DFT results

[PBEsol] HfPdGe (F-43m) (remark: without LO-TO splitting): highest optical phonon frequency at Γ = 207 cm-1
[LDA] γ-Si3N4 (Fd-3m), +3.6% shear strain between [001] and [110]: calculated minimum direct band gap = 2.895 eV; vs measured: unstrained Si3N4 (c (cubic), Fd-3m): band gap 4.8 eV
[rVV10] gamma-nitrogen (N), at 3 GPa: lowest zone-center optical phonon frequency (negative if imaginary) = 87.40 cm-1
[WC] rhombohedral AlBAsSb (No. 160), at 8 GPa: DOS within ~0.2 eV of EF = 0.304 states/eV per atom, Fermi velocity averaged over the Fermi surface = 9.645 10⁵ m/s
[PET-OMat-S (machine-learned potential)] rhombohedral W₄Ti (No. 166): lowest zone-center optical phonon frequency (negative if imaginary) = 152.3 cm-1
[r²SCAN+D3(BJ)] 2H-tungsten diselenide, at 1.5 GPa: volume = 20 Å³ per atom; vs measured: WSe2 (P63/mmc) at ambient pressure: volume 20.15 Å³/atom (diffraction)
[PET-MAD-S 1.6 (machine-learned potential)] rhombohedral ScLuSe₂ (No. 160): VRH shear modulus G = 49.06 GPa, Young's modulus (Voigt–Reuss–Hill average) = 123.7 GPa, elastic tensor component C11 = 138.9 GPa, elastic tensor component C12 = 46.49 GPa, elastic tensor component C13 = 66.07 GPa, elastic tensor component C33 = 142.1 GPa
[HSE06] orthorhombic GaIn₃P₃As (No. 38), +1% isotropic strain within the (001) plane: calculated band-gap energy = 1.1 eV
[Stillinger-Weber (force field)] trigonal Zn₃HgSe₃Te (No. 156): volume = 25 Å³ per atom
[HSE06] tetragonal HfCo₂Si₂ (No. 139), -2% isotropic strain within the (110) plane: volume = 13 Å³ per atom
[HSE06] c-boron arsenide, ε_[001] = -3%, uniaxial (remark: without LO-TO splitting): highest optical phonon frequency at Γ = 729 cm-1; vs measured: unstrained BAs (zinc blende, F-43m): highest zone-centre phonon 698 cm⁻¹ (single crystal, 294 K, Raman spectroscopy)
[PET-OMat-S (machine-learned potential)] rhombohedral Pb₄GeSe₂Te₃ (No. 160): E_f = -0.4 eV/atom
[LDA] trigonal HgMn₅S₂Te₄ (No. 156) (remark: not the ground state): calculated band-gap energy = 0.0 eV
[GAM] Pd3PtPb4 (Pm): DOS within ~0.2 eV of EF = 0.356 states/eV per atom
[r2SCAN] hexagonal Mn₃Mg₂O₈ (No. 186) (remark: doubtful: the cells may differ in a second way, such as a distortion that only some of them made, so their differences needn't come from the stated change; without LO-TO splitting): highest optical phonon frequency at Γ = 736 cm-1
[r2SCAN] cubic In₄Pd₃Ni (No. 229): volume = 17 Å³ per atom
[HSE06] Mg3Pt2ZnSi2 (P3m1): E_f = -0.7 eV/atom
[HSE06] Mg6ZnAl (Pm-3): E_f = 0.0 eV/atom
[PBEsol] triclinic BeNa₂GeSe₃S (No. 1), +0.75% isotropic strain within the (001) plane (remark: without LO-TO splitting): highest optical phonon frequency at Γ = 543 cm-1
[HSEsol] orthorhombic SiC (silicon carbide) (No. 24), at 20 GPa (remark: doubtful: the k-points may have missed a band edge, or a crossing of bands): calculated minimum direct band gap = 0.218 eV; vs measured: SiC (cubic, F-43m) at ambient pressure: smallest direct gap 6.0 eV (300 K)
[PBEsol] tetragonal Ti₂Si₂TeSe (No. 99), at the lattice parameters of Zr₂Si₂TeSe (remark: doubtful: a control may not isolate what it is meant to, or may not be quite as described): DOS within ~0.2 eV of EF = 0.247 states/eV per atom, free-carrier plasma energy averaged over all directions = 2.411 eV, Drude ħω_p (ab-plane component) = 2.924 eV, Drude plasma energy ħω_p along the c axis = 0.586 eV, ρ × λ (directional average) = 41.80 10⁻¹⁶ Ω m², basal-plane resistivity scaling figure of merit (ρ0λ) = 28.51 10⁻¹⁶ Ω m²
[r2SCAN] rhombohedral ordered SnS₀.₂₅Se₀.₇₅ (No. 166), ε_[1-100] = -2.4%, uniaxial (remark: without LO-TO splitting): highest optical phonon frequency at Γ = 203 cm-1
[PBEsol] orthorhombic ZnAs₂ (zinc diarsenide) (No. 33): E_f = -0.1 eV/atom; vs measured: ZnAs2 (P21/c): formation enthalpy -41.8 kJ/mol (single crystal, 298.15 K)
[AM05] hexagonal InZnTi₄N₂ (No. 187), ε_[1-100] = -1%, uniaxial: DOS within ~0.2 eV of EF = 0.482 states/eV per atom
[r2SCAN] hexagonal Ca₃BBiO₃ (No. 194): directional harmonic mean hole mass ⟨1/mh*⟩⁻¹ = 0.540 m0
[HSE06] rhombohedral ordered Sn₀.₇₅Ge₀.₂₅Te (No. 160): E_mix (ref. GeTe and SnTe, both R3m) = 11.46 meV per atom
[r2SCAN] CdHgC4N4SeS3 (P1): ρ_calc = 3.322 g/cm^3, average nearest-neighbor distance = 1.486 Å, unit cell dimension b = 8.508 Å, c-axis length = 8.549 Å, avg. NN distance (Se) = 1.797 Å, avg. NN distance (S) = 1.635 Å
[r2SCAN] monoclinic Cu2SiS3 (Cc), +1.5% biaxial strain in the (001) plane: cell parameter a = 6.402 Å, unit cell dimension b = 11.27 Å, c-axis length = 6.244 Å, ρ_calc = 3.914 g/cm^3, average nearest-neighbor distance = 2.190 Å, shortest center-to-vertex distance in the Si coordination polyhedron = 2.108 Å; vs measured: Cu2SiS3 (low-temperature form, Cc): a = 5.29, c = 10.156 Å (298 K, on the paper's own axes); unstrained Cu2SiS3 (low-temperature, Cc): density 3.63 g/cm³
[HSE06] HfZr3Pt8 (Immm): E_f = -1.2 eV/atom
[vdW-DF3-opt1] tetragonal PtSe (No. 131): DOS within ~0.2 eV of EF = 0.175 states/eV per atom, Fermi velocity averaged over the Fermi surface = 2.262 10⁵ m/s
[BEEF-vdW] monoclinic Bi₂GaInS₂ (No. 8), applied [001]–[010] shear of +1.12%: calculated minimum direct band gap = 0.501 eV
[r²SCAN+SOC] hexagonal GaAgHf (No. 187): E_f = -0.3 eV/atom